{"formula": "rhombohedral silver indium disulfide (AgInS2)", "sg": "R-3m, rhombohedral", "xc": "DFT-LDA", "theoretical E_g [eV]": 0.0, "experimental value": "AgInS2 (phase not stated): band gap 1.9 eV (300 K, thermal gap)"}
{"formula": "antifluorite dilithium oxide", "xc": "GGA-PBE", "theoretical E_g [eV]": 5.0, "experimental value": "band gap 8.0 eV (single crystal)"}
{"formula": "tetragonal Cu1 Ru1 Ti2", "sg": "P4/mmm, tetragonal", "xc": "PBE+SOC", "theoretical E_g [eV]": 0.0}
{"formula": "CsCl-type caesium bromide", "case": "P = 2 GPa", "xc": "PBEsol+D3", "theoretical E_g [eV]": 4.9, "experimental value": "CsBr (Pm-3m) at ambient pressure: band gap 7.3 eV"}
{"formula": "tetragonal magnesium dicarbide (MgC2)", "sg": "I4/mmm, tetragonal", "xc": "GGA-PBE", "theoretical E_g [eV]": 1.8}
{"formula": "orthorhombic boron nitride (BN)", "sg": "Fmm2, orthorhombic", "xc": "HSE06@PBE", "theoretical E_g [eV]": 4.6, "experimental value": "BN (h-BN, P63/mmc): band gap 6.1 eV"}
{"formula": "InB3N4", "sg": "P-43m", "case": "-0.75% biaxial strain in the (001) plane", "xc": "HSE06@PBE", "theoretical E_g [eV]": 4.6}
{"formula": "tetragonal zirconium(II) fluoride (ZrF2)", "sg": "I4/mmm, tetragonal", "xc": "r2SCAN meta-GGA", "theoretical E_g [eV]": 0.0}
{"formula": "cubic Cl1 F3 K4", "sg": "Pm-3m, cubic", "xc": "DFT-LDA", "theoretical E_g [eV]": 5.3}
{"formula": "trigonal Al2 Ga1 N3", "sg": "P-3m1, trigonal", "xc": "PBE0@PBE", "theoretical E_g [eV]": 4.9, "experimental value": "Al2 Ga1 N3 (alloy, P63mc): band gap 4.87 eV (film, optical transmittance and reflectance)"}
{"formula": "rhombohedral B2 Hf1 Nb1", "sg": "R-3m, rhombohedral", "case": "fixed HfNbC2 cell", "xc": "GGA-PBEsol", "theoretical E_g [eV]": 0.0}
{"formula": "fluorite cadmium difluoride", "sg": "Fm-3m, cubic", "case": "P = 5 GPa", "xc": "PBE+SOC", "theoretical E_g [eV]": 3.2, "experimental value": "CdF2 (Fm-3m) at ambient pressure: band gap 7.8 eV (an indirect gap, at an unstated temperature)"}
{"formula": "half-Heusler MgNiBi", "sg": "F-43m, cubic", "xc": "DFT-LDA", "theoretical E_g [eV]": 0.0}
{"formula": "cubic barium monosulfide (BaS)", "sg": "Fm-3m, cubic", "case": "fixed PbS cell", "xc": "GW (G₀W₀@PBE)", "theoretical E_g [eV]": 2.7, "experimental value": "unstrained BaS (NaCl structure, Fm-3m): band gap 3.81 eV (2 K, indirect, X-Gamma)"}
{"formula": "hexagonal ordered Si0.5Sn0.5", "sg": "P-6m2, hexagonal", "case": "-1.6% equibiaxial strain in (0001)", "xc": "GW (G₀W₀@PBE)", "theoretical E_g [eV]": 0.5}
{"formula": "tetragonal N1 Ru1 Ta1", "sg": "P4/nmm, tetragonal", "xc": "WC", "theoretical E_g [eV]": 0.0}